tantalum telluride TaTe$_2$, ultrathin sheet by PBE (remark: without LO-TO splitting) -> highest zone-center phonon frequency 217 cm-1
ordered Zn$_{0.5}$Cd$_{0.5}$Te [P$\bar{4}$m2], +3.6% (001) biaxial strain by LDA (remark: without LO-TO splitting) -> highest zone-center phonon frequency 169 cm-1
chalcopyrite CuBS$_2$, -1.2% (001) biaxial strain by PBEsol (remark: without LO-TO splitting) -> highest zone-center phonon frequency 663 cm-1
yttrium niobium oxide YNbO$_4$ [P$\bar{4}$m2] by SevenNet-0 (machine-learned potential) (remark: without LO-TO splitting) -> highest zone-center phonon frequency 633 cm-1; vs experiment: YNbO4 (M fergusonite (monoclinic), C2/c): highest zone-centre phonon 815 cm⁻¹ (powder, Raman-active modes only, Raman spectroscopy)
barium zirconium lead oxide Ba$_2$ZrPbO$_6$ [Fm$\bar{3}$m], lattice parameters set to Ba$_2$ZrTiO$_6$ values by PBE (remark: without LO-TO splitting) -> highest zone-center phonon frequency 845 cm-1
BiSbSe$_3$, ultrathin sheet by PET-MAD-S 1.6 (machine-learned potential) (remark: without LO-TO splitting) -> highest zone-center phonon frequency 201 cm-1
Na5LiS6 [Amm2], at 2 GPa by PBE (remark: without LO-TO splitting) -> highest zone-center phonon frequency 460 cm-1
lead zirconium titanium oxide Pb$_2$ZrTiO$_6$ [P4mm], +2.4% (001) biaxial strain by PET-OMat-S (machine-learned potential) (remark: without LO-TO splitting) -> highest zone-center phonon frequency 776 cm-1
HfWN2 [P-6] by SevenNet-l3i5 (machine-learned potential) (remark: without LO-TO splitting) -> highest zone-center phonon frequency 671 cm-1
tetragonal rutile SnO$_2$, -3% [001] uniaxial strain by PBE (remark: without LO-TO splitting) -> highest zone-center phonon frequency 729 cm-1; vs experiment: unstrained SnO2 (rutile, P42/mnm): highest zone-centre phonon 782 cm⁻¹ (single crystal, B2g)
Hg2ClI [I4mm], +1% uniaxial strain along [110] by LDA (remark: without LO-TO splitting) -> highest zone-center phonon frequency 243 cm-1
rock-salt SnP by PW91 (remark: without LO-TO splitting) -> highest zone-center phonon frequency 114 cm-1
GeS, ultrathin sheet by PBE (remark: without LO-TO splitting) -> highest zone-center phonon frequency 334 cm-1
MnCoNiPb [F-43m] by SevenNet-l3i5 (machine-learned potential) (remark: without LO-TO splitting) -> highest zone-center phonon frequency 201 cm-1
NiRu$_2$ intermetallic [P$\bar{3}$m1] by SevenNet-0 (machine-learned potential) (remark: without LO-TO splitting) -> highest zone-center phonon frequency 257 cm-1
zirconium tin platinum selenide ZrSn$_2$PtSe$_8$ [C2/m] by PET-OMAD-S (machine-learned potential) (remark: without LO-TO splitting) -> highest zone-center phonon frequency 231 cm-1
2H-WSe$_2$, at p = 1.5 GPa by GFN1-xTB (tight binding) (remark: without LO-TO splitting) -> highest zone-center phonon frequency 314 cm-1; vs experiment: WSe2 (P63/mmc) at ambient pressure: highest zone-centre phonon 310 cm⁻¹ (resonant Raman scattering)
half-Heusler HfCoBi by r²SCAN (remark: without LO-TO splitting) -> highest zone-center phonon frequency 219 cm-1
YNiBi [F-43m], on the lattice of YPtBi by CHGNet 0.3.0+D3(BJ) (machine-learned potential) (remark: without LO-TO splitting) -> highest zone-center phonon frequency 93 cm-1
lithium cobalt antimonide Li$_6$CoSb$_2$ [P$\bar{6}$2m] by PET-OMat-S (machine-learned potential) (remark: without LO-TO splitting) -> highest zone-center phonon frequency 378 cm-1
magnesium manganese telluride MgMnTe$_2$ [P3m1] by PET-OMat-S+D3(BJ) (machine-learned potential) (remark: not the ground state; without LO-TO splitting) -> highest zone-center phonon frequency 253 cm-1
K3ZnCl5 [I4/mcm] by PET-OMat-S (machine-learned potential) (remark: without LO-TO splitting) -> highest zone-center phonon frequency 297 cm-1
InGaAlAs3 [Imm2] by PET-OMAD-S (machine-learned potential) (remark: without LO-TO splitting) -> highest zone-center phonon frequency 353 cm-1
1T-NbTe$_2$ [P$\bar{3}$m1], +3% (0001) biaxial strain by vdW-DF-C09 (remark: without LO-TO splitting) -> highest zone-center phonon frequency 241 cm-1; vs experiment: unstrained NbTe2 (monoclinic distorted 1T, C2/m): highest zone-centre phonon 254.1 cm⁻¹ (Raman spectroscopy)